First-principles data

Task: estimate the PET-OMat-S+D3(BJ) (machine-learned potential) result for ZnBiI in Cmcm.
Answer: average volume per atom 35.6 A^3/atom

Q: What does DFT-PBEsol give for GaAlN₂ in Cm?
A: The lowest optical phonon frequency at Γ (imaginary shown as negative) is 152.0 cm-1, the average high-frequency dielectric constant is 5.170 and the n_avg (long-wavelength limit, mean over directions) is 2.274.
When Al0.5Ga0.5N (alloy, P63mc) is measured, the electronic permittivity is 4.4 (film, in the basal plane, infrared ellipsometry).

Q: What does DFT-r2SCAN give for Ca2ScTaO6 in P4/mmm (remark: doubtful)?
A: The hole effective mass (harmonic mean over directions) is 0.779 m_e.

Q: What does PET-OMAD-S (machine-learned potential) give for WP2 in Cmc21 (+2% biaxial strain in the (001) plane, other dimensions held)?
A: The energy relative to the unstrained structure is 15.60 meV per atom and the mean in-plane stress σ_∥ (positive = tensile) is 8.313 GPa.

Q: What does DFT-r2SCAN give for BaB₂GeO₆ in R3̄ (uniaxial [0001] strain of -1.5%)?
A: The static dielectric constant is 9.8.

Task: estimate the DFT (LDA) result for MgCuTe₂ in Amm2.
Answer: average DOS within approximately ±0.2 eV of the Fermi level 0.385 states/eV per atom, average band velocity magnitude at E_F 5.513 10⁵ m/s, direction-averaged Drude plasma frequency 3.696 eV and orientation-averaged ρλ product 21.26 10⁻¹⁶ Ω m²

Task: estimate the SG4 result for BaCuAlSi2 in I-4m2.
Answer: bulk modulus B 81 GPa

Task: estimate the r2SCAN+D3(BJ) result for HfZr₃O₈ in P2/m.
Answer: hole effective mass (harmonic mean over directions) 1.960 m_e

Task: estimate the HSE06+BSE result for MgSc₂Se₄ in I4̄2m.
Answer: binding energy E_bind of the lowest momentum-direct exciton 0.588 eV

Task: estimate the optB88-vdW result for CsKGaInCl6 in R3.
Answer: hole effective mass (harmonic mean over directions) 1.078 m_e

Q: What does HSE06+D3(BJ) give for TiPt₂S₂Se₄ in P3m1?
A: The average DOS within approximately ±0.2 eV of the Fermi level is 0.112 states/eV per atom.

Task: estimate the PET-OMat-S (machine-learned potential) result for Pb₃GeSe₄ in P4/mmm (lattice fixed to that of Pb₃SnSe₄) (remark: without LO-TO splitting).
Answer: highest phonon wavenumber at q = 0 (without LO–TO splitting) 148 cm-1

Task: estimate the DFT-r2SCAN result for Ca2Cd2SiGe in Imma (remark: doubtful).
Answer: average DOS within approximately ±0.4 eV of the Fermi level 0.180 states/eV per atom

Task: estimate the MACE-MPA-0 (machine-learned potential) result for B11 TiAg (uniaxial [110] strain of +2.4%) (remark: without LO-TO splitting).
Answer: highest phonon wavenumber at q = 0 (without LO–TO splitting) 280 cm-1

Task: estimate the DFT-r2SCAN result for Ga₄B₃As₇ in R3m.
Answer: lowest optical phonon frequency at Γ (imaginary shown as negative) 43.62 cm-1, κ_l,avg (300 K) 30.72 W/(m·K), lattice thermal conductivity perpendicular to the c axis at 300 K 33.80 W/(m·K), κ_L,c(300 K) 24.56 W/(m·K) and directionally averaged lattice thermal conductivity at 300 K without isotope scattering 31.58 W/(m·K)

Q: What does PET-OMat-S (machine-learned potential) give for Sc₄Hf₂AlInC₂ in I4/mmm?
A: The enthalpy of formation is -0.62 eV per atom.

Q: What does DFT-HSE06 give for InGa₃O₆ in R3̄?
A: The calculated E_g (direct) is 4.140 eV.
When In0.5Ga1.5O3 (alloy, monoclinic beta-Ga2O3 type (dominant), C2/m) is measured, the band gap is 4.55 eV (film).

Task: estimate the DFT-PBEsol result for Cs₂PdS₂ in Immm.
Answer: lowest optical phonon frequency at Γ (imaginary shown as negative) 46.79 cm-1, average high-frequency dielectric constant 6.165 and n_avg (long-wavelength limit, mean over directions) 2.483

Q: What does SevenNet-0 (machine-learned potential) give for MnNiCu₂ in I4/mmm?
A: The stiffness matrix element C44 is 57.44 GPa, the Poisson's ratio (Voigt–Reuss–Hill average) is 0.349, the longitudinal sound speed in the polycrystalline material is 4.755 km s⁻¹, the shear sound speed (polycrystalline) is 2.292 km s⁻¹ and the Debye temperature from elastic constants is 333.8 K.

Task: estimate the PBEsol+SOC result for Cu2NiO2 in R-3m.
Answer: average DOS within approximately ±0.2 eV of the Fermi level 0.463 states/eV per atom, largest local spin magnetic moment μ_spin 0.827 μB and largest absolute orbital contribution to an atom's magnetic moment 0.059 μB

Q: What does PET-OMAD-S (machine-learned potential) give for Cd₅S₃SeTe in Imm2?
A: The bulk modulus B is 54 GPa.

Q: What does r2SCAN+rVV10 give for HfSnO in P3m1?
A: The lowest optical phonon frequency at Γ (imaginary shown as negative) is 66.19 cm-1.

Q: What does DFT-r2SCAN give for In3Al2PSb4 in R3m?
A: The lowest optical phonon frequency at Γ (imaginary shown as negative) is 28.95 cm-1.

Task: estimate the SevenNet-l3i5 (machine-learned potential) result for NiTaP₂ in P6₃/mmc.
Answer: bulk modulus B 188 GPa